DFT results

Task: estimate the SCAN result for Zr5Ge3 (P6_3/mcm, hexagonal).
Answer: a-axis length 8.065 Å and c-axis length 5.599 Å
Measurements on it find a = 8.029, c = 5.594 Å (D8_8).

Q: What does PBEsol give for chalcopyrite AgInSe2?
A: The a-axis length is 6.065 Å and the c-axis length is 11.871 Å.
In the lab, it shows a = 6.102, c = 11.69 Å (chalcopyrite, 298 K).

Q: What does revPBE+D3 give for Zn2Mo3O8 (P6_3mc, hexagonal)?
A: The a-axis length is 5.777 Å and the c-axis length is 9.942 Å.
In the lab, it shows a = 5.784, c = 9.9 Å (293 K, diffraction).

Q: What does PBE give for Nd3Ga3Ge2O10S3 (P-62c, hexagonal)?
A: The a-axis length is 10.170 Å and the c-axis length is 7.407 Å.
When it is measured, a = 10.016, c = 7.337 Å (hexagonal, single crystal).